Relaxed structures from a DFT study of Au on Ce's site in CeO2 (Fm-3m)

They can include metastable forms and reference structures, such as a clean host or a free molecule. Learned potentials proposed many of the starting structures, and made any amorphous part.

A periodic cell (AuCe19O40, charge -1), relaxed in r2SCAN with forces of up to 0.17 eV/Å left:
60
Lattice="-2.7188 5.4377 8.1565 8.1565 5.4377 2.7188 -8.1565 5.4377 -2.7188" pbc="T T T"
O -6.693 6.917 -1.236
Ce -2.771 2.802 -0.008
Ce -5.507 5.438 -0.035
Ce -0.01 5.438 -0.004
Ce -2.771 8.074 -0.008
O -1.388 4.082 1.341
O -1.387 6.796 1.341
O -4.103 4.078 1.351
O 1.343 4.113 1.358
O 4.075 4.068 1.364
O -6.819 6.797 1.412
O -4.103 6.798 1.351
O 1.344 6.762 1.358
O 4.075 6.808 1.363
O -4.068 9.512 1.37
O -1.348 9.487 1.387
O 1.465 9.396 1.483
Ce 0.059 2.728 2.707
Ce -2.721 5.439 2.715
Ce 2.728 5.438 2.714
Au 7.028 5.437 2.718
Ce 0.06 8.148 2.707
Ce -5.44 8.164 2.73
Ce -2.755 10.876 2.786
O -1.367 4.089 4.029
O -1.366 6.788 4.029
O -9.391 9.407 3.953
O 1.376 4.074 4.079
O -4.098 6.796 4.077
O 1.377 6.802 4.078
O 4.088 6.801 4.088
O 6.808 6.829 4.102
O -6.741 9.521 4.09
O -4.047 9.521 4.08
O -1.359 9.513 4.079
O 1.337 9.517 4.131
O -4.047 12.231 4.078
O -1.357 12.238 4.079
Ce -2.648 8.139 5.445
Ce 2.715 8.149 5.449
Ce -5.425 10.876 5.441
Ce -0.018 10.875 5.445
Ce -2.649 13.613 5.444
Ce -0.02 5.439 5.473
O -1.236 6.906 6.673
O -4.071 6.82 6.766
O 1.415 6.793 6.81
O -6.768 9.536 6.794
O -4.08 9.509 6.791
O -1.376 9.541 6.802
O 1.346 9.518 6.806
O 4.058 9.519 6.795
O -6.768 12.216 6.794
O -4.08 12.242 6.792
O -1.376 12.211 6.802
O 1.346 12.233 6.806
Ce 2.657 10.875 8.088
Ce -0.048 8.111 8.158
Ce -0.047 13.64 8.158
O 4.086 9.493 9.484

A periodic cell (AuCe19O40, charge +1), relaxed in r2SCAN:
60
Lattice="-2.7188 5.4377 8.1565 8.1565 5.4377 2.7188 -8.1565 5.4377 -2.7188" pbc="T T T"
Au -8.154 5.438 -2.716
O -6.895 6.704 -1.664
O -4.187 4.059 -1.334
O -4.144 6.789 -1.319
Ce -2.706 2.689 0.014
Ce -5.455 5.427 -0.014
Ce 0.001 5.438 0.001
Ce -2.754 8.118 0.07
O 1.057 9.606 1.247
O -1.344 6.634 1.32
O -6.789 6.804 1.264
O 1.415 6.831 1.348
O -4.189 9.519 1.337
O -1.358 3.924 1.383
O 1.386 4.05 1.382
O -4.055 4.073 1.378
O -4.093 6.777 1.413
O -1.643 9.204 1.637
Ce 0.003 2.704 2.713
Ce -2.729 5.411 2.741
Ce 2.726 5.424 2.714
Ce -0.054 8.132 2.721
Ce -5.461 8.165 2.729
Ce -2.738 10.808 2.745
O 6.892 6.473 3.988
O -1.395 6.78 3.985
O 1.395 9.513 4.004
O -1.355 12.252 4.039
O -1.362 4.062 4.118
O 1.327 4.075 4.068
O 1.38 6.797 4.078
O 4.129 6.807 4.077
O -6.846 9.508 4.081
O -4.097 9.518 4.079
O -4.044 12.239 4.089
O -4.112 6.802 4.153
O -1.322 9.535 4.173
O -9.609 9.841 4.17
Ce 0.021 5.506 5.413
Ce -2.664 8.183 5.437
Ce 2.744 8.151 5.429
Ce -5.442 10.89 5.444
Ce 0.012 10.903 5.418
Ce -2.72 13.61 5.445
O -1.074 7.11 6.521
O 1.376 9.538 6.745
O 1.472 6.795 6.82
O -4.132 9.484 6.81
O -1.373 9.68 6.838
O 1.338 12.242 6.78
O -4.103 12.265 6.776
O -1.359 12.39 6.775
O -3.773 6.707 6.911
O 4.072 9.511 6.894
Ce 0.037 8.196 8.088
Ce -0.011 13.626 8.144
Ce 2.737 10.888 8.171
O 1.428 9.525 9.476
O 1.47 12.256 9.493
O 4.18 9.611 9.822

A periodic cell (AuCe19O40, charge -2, atomic moments summing to 0.9 μB), relaxed in r2SCAN with forces of up to 0.13 eV/Å left:
60
Lattice="-2.7188 5.4377 8.1565 8.1565 5.4377 2.7188 -8.1565 5.4377 -2.7188" pbc="T T T"
O -6.697 6.915 -1.243
Ce -2.769 2.794 -0.01
Ce -5.508 5.44 -0.036
Ce -0.016 5.441 -0.002
Ce -2.768 8.087 -0.01
O -4.108 4.083 1.346
O -1.388 4.091 1.34
O -4.107 6.796 1.346
O -1.387 6.792 1.34
O 1.338 4.113 1.36
O 4.06 4.072 1.365
O -6.821 6.796 1.408
O 1.338 6.767 1.36
O 4.059 6.807 1.364
O -4.085 9.516 1.369
O -1.367 9.469 1.41
O 1.46 9.403 1.476
Ce 0.044 2.725 2.712
Ce -2.726 5.441 2.709
Ce 2.725 5.44 2.714
Au 7.034 5.44 2.718
Ce -5.445 8.163 2.722
Ce 0.045 8.156 2.712
Ce -2.752 10.877 2.781
O -1.374 4.093 4.03
O -1.373 6.788 4.03
O -9.394 9.412 3.961
O 1.365 4.08 4.081
O -4.099 6.796 4.061
O 1.366 6.8 4.081
O 4.072 6.801 4.087
O 6.789 6.854 4.126
O -6.746 9.527 4.087
O -4.058 9.516 4.082
O -1.358 9.517 4.097
O 1.336 9.521 4.128
O -4.059 12.239 4.08
O -1.356 12.236 4.097
Ce -2.661 8.14 5.447
Ce 2.711 8.155 5.442
Ce -5.426 10.878 5.441
Ce -0.014 10.877 5.448
Ce -2.662 13.615 5.444
Ce -0.028 5.439 5.475
O -4.089 6.843 6.742
O -1.239 6.906 6.68
O 1.41 6.791 6.806
O -6.772 9.542 6.787
O -4.079 9.52 6.792
O -1.376 9.543 6.812
O 1.339 9.514 6.804
O 4.057 9.521 6.778
O -6.773 12.214 6.787
O -4.079 12.235 6.792
O -1.376 12.213 6.811
O 1.34 12.241 6.804
Ce 2.662 10.877 8.091
Ce -0.044 8.113 8.161
Ce -0.043 13.642 8.161
O 4.068 9.473 9.461

A periodic cell (AuCe19O40, atomic moments summing to 0.9 μB), relaxed in r2SCAN:
60
Lattice="-2.7188 5.4377 8.1565 8.1565 5.4377 2.7188 -8.1565 5.4377 -2.7188" pbc="T T T"
O -6.729 6.882 -1.392
O -4.171 4.065 -1.346
O -4.068 6.784 -1.343
Ce -2.696 2.674 0.007
Ce 0.001 5.439 0.001
Ce -5.454 5.455 -0.01
Ce -2.749 8.116 0.033
Au 0 10.874 0.001
O -1.346 6.658 1.327
O -6.793 6.803 1.35
O -4.169 9.521 1.346
O 1.114 9.678 1.279
O -1.364 3.941 1.379
O -4.055 4.066 1.355
O 1.354 4.132 1.375
O -4.093 6.781 1.396
O 1.403 6.878 1.353
O -1.606 9.24 1.577
Ce 0.026 2.706 2.72
Ce -2.723 5.406 2.725
Ce 2.723 5.438 2.72
Ce -5.455 8.164 2.735
Ce -0.045 8.155 2.716
Ce -2.718 10.813 2.732
O 6.947 6.53 4.007
O -1.388 6.788 4.002
O 1.388 9.517 4.022
O -1.359 12.243 4.04
O -1.358 4.071 4.118
O 1.339 4.079 4.074
O -4.104 6.798 4.136
O 1.374 6.799 4.08
O 4.142 6.799 4.08
O -6.859 9.516 4.078
O -4.09 9.516 4.078
O -4.055 12.236 4.083
O -1.33 9.527 4.156
O -9.664 9.784 4.151
Ce 0.001 5.502 5.426
Ce -2.673 8.16 5.442
Ce 2.738 8.151 5.423
Ce -5.44 10.877 5.438
Ce 0.006 10.909 5.433
Ce -2.743 13.609 5.438
O -1.113 7.074 6.582
O 1.451 6.794 6.813
O -4.119 9.437 6.805
O 1.376 9.534 6.762
O 4.076 9.512 6.808
O -1.371 9.656 6.831
O -4.07 12.183 6.782
O 1.338 12.249 6.802
O -1.353 12.374 6.779
O -3.83 6.637 6.88
Ce 0.032 8.199 8.125
Ce 2.737 10.86 8.168
Ce -0.021 13.641 8.151
O 4.011 9.432 9.548
O 1.351 9.53 9.501
O 1.454 12.25 9.504

A periodic cell (AuCe19O40, charge -3), relaxed in r2SCAN with forces of up to 0.19 eV/Å left:
60
Lattice="-2.7188 5.4377 8.1565 8.1565 5.4377 2.7188 -8.1565 5.4377 -2.7188" pbc="T T T"
O -4.092 6.81 -1.337
O -6.81 6.879 -1.224
Ce -2.712 2.678 0.012
Ce -0.031 5.442 0.028
Ce -2.723 8.205 0.022
Ce -5.455 5.43 0.055
O -1.4 6.785 1.347
O -4.116 4.067 1.361
O -1.399 4.103 1.368
O 1.298 4.072 1.403
O 3.998 4.104 1.411
O 1.303 6.736 1.384
O -6.828 6.805 1.429
O -4.121 6.803 1.373
O 4.011 6.795 1.404
O -4.157 9.521 1.383
O -1.482 9.432 1.485
O 1.493 9.295 1.629
Ce -0.084 2.709 2.746
Ce -2.76 5.442 2.715
Ce 2.659 5.432 2.744
Ce -5.482 8.166 2.748
Ce -0.075 8.167 2.747
Ce -2.718 10.875 2.705
O -1.422 6.774 4.019
O -9.544 9.446 4.017
O -1.41 4.083 4.071
O 1.298 4.085 4.113
O -4.112 6.804 4.056
O 1.296 6.81 4.115
O 3.994 6.783 4.097
O -6.839 9.52 4.103
O -4.123 9.526 4.092
O -4.098 12.248 4.091
O 6.639 6.907 4.218
O -1.385 9.528 4.153
O 1.326 9.55 4.203
O -1.381 12.222 4.153
Ce -0.044 5.455 5.442
Ce -2.771 8.168 5.456
Ce 2.684 8.159 5.467
Au -9.989 10.886 5.475
Ce -5.469 10.881 5.47
Ce -0.032 10.885 5.503
Ce -2.782 13.608 5.465
O -1.226 7.038 6.591
O -4.189 6.895 6.719
O 1.374 6.787 6.834
O -6.772 9.53 6.803
O -4.083 9.537 6.817
O 4.048 9.534 6.768
O -4.093 12.213 6.81
O -1.381 12.258 6.849
O 1.342 9.506 6.874
O -1.38 9.595 6.868
O 1.339 12.243 6.854
Ce -0.029 8.191 8.197
Ce 2.73 10.884 8.226
Ce -0.023 13.574 8.211
O 3.919 9.405 9.421

A periodic cell (AuCe19O40, charge -3), relaxed in r2SCAN:
60
Lattice="-2.7188 5.4377 8.1565 8.1565 5.4377 2.7188 -8.1565 5.4377 -2.7188" pbc="T T T"
Au -8.122 5.419 -2.705
O -6.673 6.905 -1.24
Ce -2.695 2.686 -0.002
Ce -5.438 5.43 -0.016
Ce 0.012 5.428 0.003
Ce -2.697 8.16 -0.005
O -4.073 4.064 1.347
O -1.353 4.09 1.336
O -4.073 6.792 1.347
O -1.349 6.772 1.34
O 1.347 4.097 1.366
O 4.049 4.075 1.38
O -6.789 6.777 1.405
O 1.351 6.785 1.368
O 4.055 6.777 1.378
O 1.455 9.435 1.443
O -4.111 9.517 1.36
O -1.46 9.409 1.466
Ce 0.003 2.696 2.714
Ce -2.708 5.429 2.698
Ce 2.708 5.43 2.722
Ce -5.425 8.147 2.722
Ce 0.003 8.17 2.709
Ce -2.692 10.866 2.714
O -1.369 4.079 4.034
O -4.064 6.779 4.047
O -1.365 6.78 4.043
O -9.39 9.397 3.96
O 1.353 4.061 4.088
O 1.356 6.794 4.086
O 4.045 6.778 4.08
O -6.741 9.518 4.083
O -4.049 9.498 4.078
O -1.328 9.516 4.123
O 1.37 9.514 4.113
O -4.053 12.232 4.076
O -1.33 12.22 4.128
O 6.702 6.886 4.198
Ce -0.006 5.43 5.448
Ce 2.73 8.149 5.439
Ce -5.405 10.864 5.44
Ce -2.698 8.125 5.456
Ce 0.014 10.867 5.463
Ce -2.7 13.6 5.453
O -4.156 6.867 6.715
O -1.245 6.872 6.707
O 1.412 6.781 6.801
O -6.755 9.511 6.785
O -4.047 9.518 6.794
O -1.342 9.518 6.823
O 1.376 9.502 6.812
O 4.092 9.516 6.758
O -6.742 12.214 6.781
O -4.043 12.2 6.796
O -1.343 12.199 6.827
O 1.378 12.233 6.816
Ce 0.003 8.132 8.167
Ce 2.744 10.866 8.179
Ce 0.002 13.602 8.165
O 3.984 9.402 9.414

A periodic cell (AuCe19O40, charge -3), relaxed in r2SCAN with forces of up to 0.13 eV/Å left:
60
Lattice="-2.7188 5.4377 8.1565 8.1565 5.4377 2.7188 -8.1565 5.4377 -2.7188" pbc="T T T"
O -6.697 6.907 -1.244
Ce -2.744 2.765 -0.013
Ce -5.501 5.441 -0.039
Ce -0.009 5.44 0.001
Ce -2.744 8.116 -0.013
O -4.103 4.078 1.33
O -1.382 4.106 1.332
O -4.101 6.802 1.331
O -1.381 6.777 1.331
O 1.336 4.109 1.369
O 4.047 4.077 1.369
O -6.81 6.794 1.413
O 1.336 6.77 1.369
O 4.045 6.803 1.368
O -4.102 9.52 1.362
O -1.414 9.402 1.479
O 1.46 9.41 1.475
Ce 0.029 2.722 2.718
Ce -2.726 5.441 2.695
Ce 2.722 5.44 2.717
Au 7.105 5.44 2.718
Ce -5.439 8.164 2.72
Ce 0.028 8.158 2.718
Ce -2.731 10.878 2.757
O -1.375 4.093 4.029
O -4.094 6.788 4.027
O -1.375 6.787 4.03
O -9.401 9.416 3.967
O 1.357 4.08 4.09
O 1.357 6.801 4.09
O 4.054 6.797 4.08
O -6.749 9.526 4.088
O -4.056 9.515 4.076
O -1.347 9.528 4.123
O 1.346 9.523 4.132
O -4.056 12.24 4.075
O -1.345 12.225 4.123
O 6.742 6.92 4.197
Ce -2.674 8.146 5.443
Ce 2.718 8.153 5.44
Ce -5.418 10.877 5.437
Ce -2.675 13.61 5.441
Ce -0.032 5.439 5.479
Ce -0.008 10.879 5.461
O -4.136 6.91 6.669
O -1.245 6.901 6.686
O 4.063 9.527 6.747
O 1.407 6.792 6.807
O -6.767 9.539 6.781
O -4.07 9.538 6.793
O -1.367 9.54 6.824
O 1.349 9.511 6.81
O -6.767 12.217 6.78
O -4.072 12.219 6.794
O -1.367 12.215 6.824
O 1.349 12.244 6.811
Ce 2.689 10.878 8.113
Ce -0.043 8.115 8.166
Ce -0.043 13.64 8.165
O 4.022 9.408 9.388

A periodic cell (AuCe19O40, charge +1), relaxed in r2SCAN with forces of up to 0.34 eV/Å left:
60
Lattice="-2.7188 5.4377 8.1565 8.1565 5.4377 2.7188 -8.1565 5.4377 -2.7188" pbc="T T T"
O -4.092 6.834 -1.325
Ce -5.459 5.378 -0.066
Ce -2.767 2.794 -0.014
Ce 0.006 5.434 0.007
Ce -2.75 8.091 0.031
O 1.357 1.21 0.686
O -6.81 6.812 1.096
O -4.102 4.087 1.326
O -1.384 4.101 1.341
O 1.376 4.021 1.392
O 1.341 6.716 1.35
O -4.09 6.779 1.37
O -4.081 9.51 1.374
O -1.341 9.497 1.386
O -1.372 6.808 1.459
O 1.499 9.337 1.514
Ce -0.029 2.787 2.708
Au 7.015 5.448 2.718
Ce 2.729 5.453 2.721
Ce 0.063 8.149 2.745
Ce -5.442 8.174 2.683
Ce -2.725 5.465 2.752
Ce -2.754 10.891 2.783
O -9.363 9.361 3.935
O -1.352 4.108 4.011
O 1.34 4.088 4.112
O -4.088 6.847 4.069
O 1.385 6.797 4.066
O 4.093 6.809 4.077
O 6.803 6.839 4.115
O -6.724 9.55 4.1
O -4.053 9.537 4.092
O -1.377 9.541 4.064
O 1.345 9.529 4.134
O -4.066 12.251 4.095
O -1.362 12.275 4.089
O -1.35 6.814 4.332
Ce 2.728 8.163 5.434
Ce -5.426 10.913 5.444
Ce -0.018 10.89 5.394
Ce 0.029 5.381 5.508
Ce -2.721 8.216 5.451
Ce -2.664 13.614 5.461
O 1.348 12.262 6.683
O -4.072 6.84 6.759
O 1.376 6.842 6.781
O -4.064 9.536 6.79
O -1.331 9.475 6.764
O 4.085 9.549 6.786
O -6.748 9.564 6.785
O 1.392 9.58 6.791
O -4.092 12.248 6.847
O -1.382 12.164 6.804
O -1.352 6.671 7.372
Ce 2.691 10.921 8.075
Ce -0.036 13.615 8.14
Ce 0.102 8.253 8.153
O 4.099 9.505 9.482
O 1.403 9.571 9.522
O 1.353 12.28 9.477

A periodic cell (AuCe19O40, charge +1), relaxed in r2SCAN with forces of up to 0.33 eV/Å left:
60
Lattice="-2.7188 5.4377 8.1565 8.1565 5.4377 2.7188 -8.1565 5.4377 -2.7188" pbc="T T T"
O -7.005 6.756 -1.393
O -4.053 4.124 -1.345
O -4.274 6.821 -1.33
Ce -2.778 2.82 -0.082
Ce -5.521 5.373 0.031
Ce -0.039 5.434 0.006
Ce -2.835 8.063 0.008
O -0.313 1.225 1.259
O -4.126 4.066 1.334
O 4.024 4.113 1.35
O 1.33 6.736 1.338
O -1.414 3.97 1.38
O 1.339 4.076 1.409
O -1.412 6.742 1.35
O -4.12 6.767 1.38
O -6.824 6.852 1.364
O -1.311 9.445 1.357
O -4.081 9.492 1.376
O 1.473 9.376 1.518
Au 7.249 5.343 2.649
Ce -2.741 5.443 2.731
Ce 2.754 5.46 2.705
Ce 0.058 8.129 2.714
Ce -5.462 8.163 2.751
Ce -2.771 10.802 2.814
Ce 0.031 2.892 2.872
O -1.346 6.806 4.041
O -9.477 9.44 3.997
O -1.398 12.282 3.985
O -1.379 4.14 4.091
O 1.371 4.147 4.135
O -4.112 6.805 4.084
O 1.476 6.832 4.076
O 4.362 6.789 4.08
O -6.786 9.548 4.117
O -4.077 9.521 4.083
O -1.377 9.527 4.082
O -4.075 12.207 4.085
O 1.32 9.539 4.15
Ce -2.662 8.141 5.444
Ce -5.473 10.9 5.448
Ce -0.035 10.908 5.423
Ce -2.7 13.615 5.449
Ce -0.037 5.478 5.525
Ce 2.745 8.163 5.457
O -1.233 6.951 6.689
O -4.02 6.791 6.771
O 1.408 6.836 6.823
O -4.091 9.515 6.791
O 1.334 9.541 6.795
O 4.053 9.514 6.799
O -1.384 9.58 6.813
O -4.177 12.246 6.806
O -1.438 12.226 6.763
O 1.304 12.253 6.785
Ce -0.044 8.198 8.096
Ce 2.634 10.902 8.082
Ce -0.086 13.655 8.141
O 3.935 9.478 9.482
O 1.351 12.286 9.5

A periodic cell (AuCe38O78, charge -1), relaxed in r2SCAN:
117
Lattice="-8.1565 5.4377 8.1565 -8.1565 -8.1565 5.4377 8.1565 5.4377 8.1565" pbc="T T T"
O -1.337 -1.389 1.389
Ce -2.756 0.003 2.797
O -4.072 -4.073 4.066
O -4.087 -1.356 4.092
O -1.382 -1.36 4.079
O -4.08 1.353 4.085
O -1.376 1.359 4.08
O 1.346 1.354 4.136
Ce -5.457 -5.478 5.438
Ce -2.716 -2.735 5.438
Ce -0.006 0.002 5.444
Ce -2.712 2.735 5.446
Ce 2.719 2.707 5.439
Ce -5.444 0.005 5.461
O -6.66 3.951 6.663
O -4.078 -4.082 6.798
O -6.817 -4.033 6.791
O -6.799 -1.359 6.797
O -4.079 -1.36 6.796
O -1.366 -1.359 6.797
O -6.817 1.314 6.801
O -4.079 1.363 6.796
O -1.359 1.364 6.801
O 1.36 1.357 6.823
O -4.013 4.091 6.802
O -1.317 4.074 6.796
O 1.388 4.078 6.799
O 4.097 4.065 6.792
O -6.661 -6.67 6.931
Ce -5.444 -2.723 8.132
Ce -8.094 -5.444 8.153
Ce -8.162 -0.006 8.157
Ce -2.716 0.017 8.155
Ce 0.016 2.718 8.162
Ce -5.457 2.759 8.155
Ce -2.691 5.438 8.156
Ce 2.746 5.438 8.156
Au 7.025 5.438 8.156
O -9.5 -4.071 9.521
O -6.777 -4.092 9.514
O -4.08 -4.072 9.507
O -9.516 -1.364 9.52
O -6.796 -1.385 9.512
O -4.087 -1.362 9.502
O -1.382 -1.359 9.514
O -6.811 1.301 9.509
O -9.533 1.358 9.513
O -4.072 1.354 9.526
O -1.345 1.365 9.508
O 1.379 1.357 9.53
O -4.015 4.085 9.502
O -1.317 4.077 9.52
O 1.387 4.081 9.516
O 4.098 4.073 9.528
O -6.662 3.944 9.641
Ce -2.757 -2.721 10.797
Ce -5.458 5.437 10.835
Ce -8.14 -2.725 10.874
Ce -10.869 -0.008 10.89
Ce -5.438 -0.002 10.863
Ce 0.062 -0.003 10.882
Ce -8.094 2.721 10.867
Ce -2.712 2.728 10.859
Ce 2.719 2.721 10.886
Ce 0.017 5.444 10.875
O -12.171 -1.365 12.248
O -9.473 -1.358 12.229
O -6.769 -1.362 12.234
O -4.058 -1.354 12.221
O -1.336 -1.329 12.205
O -9.501 1.354 12.242
O -6.777 1.361 12.22
O -4.081 1.368 12.241
O -1.375 1.362 12.235
O 1.346 1.418 12.241
O -4.078 4.077 12.23
O -1.359 4.083 12.23
O 1.361 4.104 12.237
O -4.072 6.808 12.24
O -1.343 6.79 12.228
O 1.379 6.812 12.236
O -6.819 4.083 12.279
Ce -8.14 0.001 13.587
Ce -2.757 0.079 13.591
Ce -5.444 2.743 13.588
Ce -0.006 2.726 13.592
Ce -2.716 5.437 13.577
Ce 0.063 8.165 13.597
O -12.17 -1.372 14.947
O -6.768 -1.359 14.95
O -9.515 1.355 14.948
O -6.797 1.363 14.928
O -4.087 1.374 14.949
O -1.335 9.486 14.923
O -9.474 -1.354 14.955
O -4.058 -1.346 14.959
O -1.335 -1.328 14.982
O -1.383 1.362 14.954
O -6.799 4.078 14.953
O -4.08 4.079 14.953
O -1.365 4.079 14.952
O -4.087 6.783 14.956
O -1.382 6.796 14.952
Ce -10.868 -0.015 16.304
Ce -5.438 0.012 16.311
Ce -8.163 2.718 16.306
Ce -2.716 2.72 16.328
Ce -5.444 5.414 16.317
Ce -2.757 8.078 16.315
O -6.81 1.366 17.613
O -6.818 4.073 17.627
O -4.072 1.348 17.667
O -9.533 1.361 17.671
O -4.078 4.08 17.674
O -4.081 6.789 17.666
Ce -5.456 2.72 19.071
O -6.66 4.212 20.264

A periodic cell (AuCe38O78, charge +1), relaxed in r2SCAN:
117
Lattice="-8.1565 5.4377 8.1565 -8.1565 -8.1565 5.4377 8.1565 5.4377 8.1565" pbc="T T T"
Au 0 0 0
O -1.649 -1.649 1.654
Ce -2.745 -0.07 2.75
O -1.372 1.371 4.014
O 1.364 1.367 3.954
O -4.086 -4.08 4.072
O -4.088 -1.373 4.096
O -4.101 1.354 4.099
O -1.346 -1.352 4.208
Ce -5.414 -5.409 5.368
Ce -5.443 0.016 5.44
Ce -0.005 -0.002 5.428
Ce -2.727 2.714 5.427
Ce 2.734 2.729 5.426
Ce -2.723 -2.72 5.479
O -6.896 -6.891 6.477
O 1.35 1.364 6.739
O -6.788 -4.112 6.811
O -4.064 -4.067 6.802
O -4.082 -1.354 6.811
O -6.802 -1.337 6.798
O -4.099 1.363 6.815
O -1.371 1.357 6.763
O -6.802 1.466 6.8
O -4.134 4.058 6.781
O -1.377 4.079 6.79
O 1.379 4.077 6.796
O 4.131 4.069 6.775
O -1.355 -1.359 6.873
O -6.893 4.396 6.893
Ce -8.156 -5.455 8.136
Ce -0.013 2.727 8.138
Ce -5.432 -2.718 8.164
Ce -8.158 -0.003 8.165
Ce -2.723 0.004 8.169
Ce -5.46 2.739 8.154
Ce 2.722 5.438 8.158
O -7.116 4.173 9.414
O -9.495 -4.1 9.499
O -6.792 -4.081 9.513
O -4.067 -4.073 9.515
O -9.509 -1.408 9.511
O -4.082 -1.366 9.536
O -6.798 -1.336 9.515
O -9.487 1.243 9.509
O -6.771 1.412 9.532
O -4.074 1.368 9.516
O -1.349 1.379 9.49
O 1.377 1.371 9.479
O -4.203 4.073 9.511
O -1.428 4.083 9.511
O 1.29 4.088 9.509
O 3.959 4.101 9.499
O -1.38 -1.349 9.596
Ce 0.065 0.029 10.842
Ce -5.461 5.435 10.846
Ce -8.146 -2.725 10.868
Ce -2.696 -2.715 10.904
Ce -10.855 -0.02 10.879
Ce -5.428 0.013 10.873
Ce -8.222 2.691 10.908
Ce -2.729 2.706 10.877
Ce 2.698 2.74 10.871
Ce -0.011 5.444 10.882
O -9.447 -1.369 12.241
O -6.729 -1.364 12.239
O -3.954 -1.354 12.239
O -1.386 1.307 12.219
O -4.083 1.352 12.234
O 1.33 1.477 12.241
O -6.777 4.069 12.154
O -4.075 4.085 12.214
O -1.359 4.055 12.235
O 1.352 4.128 12.239
O -4.09 6.792 12.235
O -1.365 6.8 12.237
O -1.041 -1.453 12.336
O -12.116 -1.382 12.251
O -9.534 1.349 12.271
O -6.808 1.34 12.26
O 1.338 6.82 12.251
Ce -10.879 -2.719 13.592
Ce -8.144 -0.008 13.612
Ce -2.697 -0.02 13.596
Ce -5.434 2.715 13.581
Ce 0.001 2.722 13.585
Ce -2.725 5.437 13.586
Ce -0.001 8.174 13.614
O -1.264 -1.676 14.857
O -4.058 1.356 14.935
O -6.802 4.078 14.877
O -4.075 4.074 14.939
O -4.093 6.787 14.948
O -1.369 6.832 14.939
O -9.536 -1.358 14.954
O -6.78 -1.359 14.96
O -12.288 -1.35 14.975
O -4.023 -1.338 14.969
O -1.355 1.253 14.95
O -9.507 1.355 15.011
O -6.786 1.362 14.987
O -1.355 4.057 14.952
O -1.261 9.61 15.273
Ce -10.891 -0.01 16.325
Ce -5.43 0.005 16.323
Ce -8.152 2.722 16.322
Ce -2.714 2.704 16.31
Ce -5.434 5.439 16.271
Ce -2.743 8.128 16.382
O -6.811 4.071 17.541
O -6.785 1.348 17.736
O -4.056 1.366 17.651
O -4.069 4.092 17.654
O -4.071 6.8 17.678
O -9.521 1.352 17.796
Ce -5.412 2.789 19
O -6.508 4.369 20.096

A periodic cell (AuCe38O78, charge -3), relaxed in r2SCAN:
117
Lattice="-8.1565 5.4377 8.1565 -8.1565 -8.1565 5.4377 8.1565 5.4377 8.1565" pbc="T T T"
O -1.469 -1.467 1.46
Ce -2.703 -0.001 2.702
O -4.077 -4.078 4.073
O -4.081 -1.365 4.084
O -1.353 -1.358 4.113
O -1.355 1.348 4.128
O 1.353 1.347 4.127
O -4.08 1.364 4.079
Ce -5.455 -5.456 5.439
Ce -2.719 -2.717 5.428
Ce -5.438 0.009 5.441
Ce 0 -0.003 5.444
Ce -2.72 2.715 5.441
Ce 2.719 2.715 5.441
O -6.691 3.975 6.686
O -4.076 -4.075 6.803
O -6.803 -4.043 6.795
O -6.791 -1.359 6.798
O -4.078 -1.36 6.798
O -1.368 -1.36 6.8
O -6.803 1.324 6.8
O -4.077 1.355 6.793
O -1.362 1.359 6.826
O 1.36 1.36 6.826
O -4.037 4.083 6.805
O -1.345 4.072 6.799
O 1.344 4.071 6.798
O 4.036 4.082 6.805
O -6.692 -6.694 6.908
Ce -8.157 -5.462 8.141
Ce -5.438 -2.729 8.155
Ce -8.157 -0.006 8.154
Ce -2.72 -0.003 8.168
Ce -5.455 2.737 8.156
Ce -0.001 2.713 8.171
Au -8.153 5.433 8.161
Ce -2.714 5.437 8.157
Ce 2.712 5.437 8.157
O -9.522 -4.088 9.52
O -6.791 -4.088 9.521
O -4.079 -4.084 9.516
O -9.518 -1.387 9.518
O -6.795 -1.386 9.517
O -4.081 -1.354 9.513
O -1.355 -1.361 9.486
O -9.51 1.312 9.504
O -6.803 1.316 9.505
O -4.077 1.358 9.522
O -1.367 1.363 9.527
O 1.366 1.363 9.526
O -4.041 4.084 9.514
O -1.347 4.078 9.523
O 1.342 4.078 9.524
O 4.035 4.085 9.512
O -6.701 3.981 9.606
Ce -8.157 2.737 10.85
Ce -8.157 -2.732 10.871
Ce -2.701 -2.719 10.895
Ce -10.876 -0.003 10.872
Ce -5.437 -0.003 10.872
Ce 0 -0.019 10.903
Ce -2.72 2.721 10.88
Ce 2.719 2.721 10.879
Ce -5.455 5.437 10.857
Ce -0.001 5.45 10.881
O -1.458 -1.261 12.145
O -12.193 -1.366 12.24
O -9.501 -1.36 12.228
O -6.812 -1.36 12.229
O -4.117 -1.366 12.239
O -9.523 1.356 12.226
O -6.79 1.355 12.225
O -4.08 1.36 12.23
O -1.354 1.402 12.247
O 1.354 1.405 12.248
O -4.076 4.072 12.239
O -1.362 4.104 12.235
O 1.361 4.105 12.234
O -4.078 6.802 12.236
O -1.366 6.806 12.231
O 1.365 6.806 12.232
O -6.802 4.079 12.266
Ce -8.157 0.005 13.581
Ce -2.702 -0.02 13.596
Ce -5.438 2.721 13.584
Ce -0.001 2.724 13.598
Ce -2.72 5.447 13.597
Ce 0 8.18 13.611
O -1.464 9.414 14.846
O -12.193 -1.365 14.947
O -4.12 -1.364 14.947
O -9.518 1.358 14.926
O -6.796 1.359 14.926
O -4.082 6.793 14.948
O -9.501 -1.353 14.954
O -6.812 -1.354 14.954
O -4.081 1.363 14.959
O -1.354 1.393 14.953
O -6.789 4.078 14.952
O -4.079 4.078 14.954
O -1.367 4.077 14.954
O -1.355 6.762 14.957
O -1.465 -1.26 15.064
Ce -10.876 0.003 16.311
Ce -5.438 0.003 16.311
Ce -8.157 2.721 16.308
Ce -2.719 2.709 16.311
Ce -5.438 5.435 16.323
Ce -2.703 8.174 16.313
O -9.511 1.371 17.626
O -6.803 1.371 17.623
O -6.803 4.076 17.64
O -4.078 1.354 17.673
O -4.076 4.083 17.668
O -4.08 6.796 17.678
Ce -5.455 2.719 19.05
O -6.692 4.182 20.295
